Simulation summary

r²SCAN+D3(BJ) predicts that La3HF2Cl6 (space group Cm) (remark: doubtful) has a direction-averaged hole mass m_h (harmonic mean) of 4.298 m₀.

DFT-PBEsol predicts that TiO2 (space group C2/m) has a relative permittivity ε_r (electronic contribution, averaged over directions) of 6.172 and a polarization-averaged long-wavelength refractive index of 2.484. Experimentally, TiO2 (P42/mnm) has an electronic permittivity of 6.34 (average over crystal directions). Experimentally, TiO2 (anatase, I41/amd) has a refractive index of 2.6 (at 589 nm, single listed index).

MS2 gives PtNb (space group P4/mmm) (in the NbRh lattice) a density of states within about 0.2 eV of the Fermi energy of 0.685 states/eV per atom and a mean Fermi velocity ⟨v_F⟩ of 5.972 10⁵ m/s.

DFT-r2SCAN gives ZnCdSi2SbP3 (space group P1) a calculated E_g (direct) of 1.216 eV.

optB86b-vdW gives SnHf2Mg (space group P4/mmm) (remark: without LO-TO splitting) a highest optical phonon frequency at Γ of 263 cm-1.

PET-OMat-S (machine-learned potential) gives AuTi3N (space group Pm-3m) ((001) plane strained biaxially by +3%, remaining dimensions unchanged) an E_strained − E_unstrained of 30.04 meV atom⁻¹ and an avg. in-plane stress (+ = tension) of 10.50 GPa.

PBEsol on HSE06 bands + spin-orbit coupling gives ScAl2N3 (space group I-4m2) (+1% uniaxial strain along [001]) an electron mobility averaged over all directions at room temperature of 465.5 cm2/V·s, an electron mobility parallel to the applied stress at room temperature of 435.3 cm2/V·s, an average electron mobility perpendicular to the stress at room temperature of 480.6 cm2/V·s, a hole mobility at room temperature averaged over x, y and z of 29.66 cm2/V·s, a μ_h along the stress axis at room temperature of 34.64 cm2/V·s and a mean hole mobility transverse to the applied stress at room temperature of 27.17 cm2/V·s.

WC gives In4AlPAs4 (space group Imm2) (remark: doubtful: the gap is so narrow that the bands may be crossed or inverted) a calculated bandgap energy of 0.06 eV.